We ran r²SCAN+U on Fe5O8Si (space group P2_1/c) and found that its largest atomic moment is 3.88 μB, its magnetisation is 0.00 T and its lead of parallel spins over the best other order is -111 meV per magnetic atom. We ran r²SCAN, with independent particles on HfN2Sc (space group R-3m) and found that its film's extinction coefficient k at 193 nm is 1.29, its film's refractive index n at 193 nm is 2.53 and its thickness for an optical density of 3 at 193 nm is 80 nm. We ran B3LYP on ordered Mg0.25Zn0.75O (space group Cm) and found that its electronic permittivity is 3.49, its lowest optical vibration at Γ is 110 cm⁻¹ and its highest vibration at Γ, with the longitudinal shift is 624 cm⁻¹. When SrAs2P (space group P-1) (temperature: 300) is calculated with Boltzmann equation in r²SCAN (remark: without scattering by electrons; metallic, and in good metals electrons carry most of the heat; the lattice part leaves out scattering by electrons, so may be too high), the mean lattice thermal conductivity in r2SCAN at 300 K is 2.77 W/(m K), the lattice thermal conductivity in its worst direction at 300 K by the Boltzmann equation in r2SCAN is 1.96 W/(m K) and the ratio of the best direction's lattice thermal conductivity to the worst's at 300 K by the Boltzmann equation in r2SCAN is 1.93. When Ag3F6Sr (space group P2_1/c) is calculated with r2SCAN, the formation energy is -2.06 eV/atom. When Sc3MoN4 (space group I-43m) (wavelength: 670, thickness: 2500, diameter: 30, bias: 5, gap: HSE06, bands: semilocal) is calculated with HSE06, with r²SCAN's spin-orbit correction, the theoretical band gap in the photodiode is 1.57 eV. We ran G0W0@r²SCAN on Pt2In3 (space group P-3m1) and found that its lifetime of electrons at 2 eV by G0W0 is 16.9 fs, its inelastic mean free path of electrons at 2 eV by G0W0 is 13.6 nm, its inelastic mean free path of electrons at 5 eV by G0W0 is 3.5 nm, its lifetime of holes at 2 eV by G0W0 is 15.5 fs and its inelastic mean free path of holes at 2 eV by G0W0 is 8.6 nm. When Ca3O7Ti2 (space group I4/mmm) is calculated with r2SCAN, the volume is 12.0 Å³/atom. When Be2CuGaSe4 (space group I-42m) is calculated with r²SCAN with independent particles and HSE06's gap, at long wavelengths, the long-wave birefringence by independent particles is 0.022 and the long-wave refractive index by independent particles is 2.54. We ran r2SCAN on Y2PtSe (space group P63/mmc) and found that its density is 7.69 g/cm³, its energy above competing phases is 103 meV/atom, its cohesive energy is 5.72 eV/atom and its states at Fermi level is 0.54 per eV per atom. We ran Boltzmann equation in r²SCAN on BaFNb4O5 (space group P4/mmm) (remark: without scattering by electrons; metallic, and in good metals electrons carry most of the heat; the lattice part leaves out scattering by electrons, so may be too high) and found that its ratio of the best direction's lattice thermal conductivity to the worst's at 300 K by the Boltzmann equation in r2SCAN is 2.17, its lattice thermal conductivity in its worst direction at 300 K by the Boltzmann equation in r2SCAN is 5.12 W/(m K) and its mean lattice thermal conductivity in r2SCAN at 300 K is 9.12 W/(m K). We ran r2SCAN on Ho3Tl4 (space group R-3) and found that its bulk modulus is 62 GPa. We ran r2SCAN on CoMgY4 (space group F-43m) and found that its volume is 26.5 Å³/atom. We ran r²SCAN0 on Ba2O6TeZn (space group Fm-3m) (remark: without LO-TO splitting) and found that its highest zone-center phonon frequency is 756 cm-1. When delta-HfN is calculated with r2SCAN, the volume is 11.5 Å³/atom. As measured, it has a volume of 11.53 Å³/atom (diffraction). When Rh2O3(II)-type In2O3 is calculated with r²SCAN with independent particles and HSE06's gap, at 589 nm, the birefringence at 589 nm, if that lies below the direct gap is 0.014 and the refractive index at 589 nm, if that lies below the direct gap is 2.13. When the InSc3 (110) surface (space group Pm-3m) is calculated with r2SCAN, the surface energy is 1.43 J/m2. When HfS4Sr2 (space group Pbam) is calculated with ensemble Monte Carlo (on r²SCAN's valleys corrected by HSE06) (remark: still rising where the simulation ends), the maximum drift velocity of electrons is 1.03 10⁷ cm/s. When ordered Mg2.5Zn0.5N2 (space group Pmmn) is calculated with HSE06, the lattice thermal conductivity along a at 300 K by the Boltzmann equation in HSE06 is 7.99 W/(m K), the lattice thermal conductivity along b at 300 K by the Boltzmann equation in HSE06 is 5.28 W/(m K), the lattice thermal conductivity along c at 300 K by the Boltzmann equation in HSE06 is 7.49 W/(m K), the free path beyond which half of the heat is carried at 300 K by the Boltzmann equation in HSE06 is 34.6 nm, the mean lattice thermal conductivity with one isotope of each element at 300 K by the Boltzmann equation in HSE06 is 7.05 W/(m K) and the share of the heat-carrying phonons' scattering that is by four-phonon collisions at 300 K by the Boltzmann equation in HSE06 is 8.0 %. When O24Sc7V9 (space group P1) is calculated with r²SCAN+U, the shear modulus is 84 GPa and the Young's modulus is 222 GPa. When Mg2Ti3O8 (space group P63mc) is calculated with r²SCAN+rVV10, the density is 3.79 g/cm³, the energy above competing phases is 52 meV/atom and the cohesive energy is 6.43 eV/atom. When La2CoC (space group Immm) is calculated with r2SCAN, the volume is 24.7 Å³/atom. When Al2La2Zn15 (space group R-3m) is calculated with r2SCAN, the volume is 16.4 Å³/atom. We ran r²SCAN+rVV10 on CuZn2AlS4 (space group I-42m) and found that its bulk modulus is 86 GPa.